{"compound": "WZ indium arsenide", "method": "G0W0 with spin-orbit coupling", "computed band gap [eV]": 0.52, "experimental value": "InAs (wurtzite, P63mc): band gap 0.48 eV (nanostructure, 10 K, polarized photocurrent spectroscopy)"}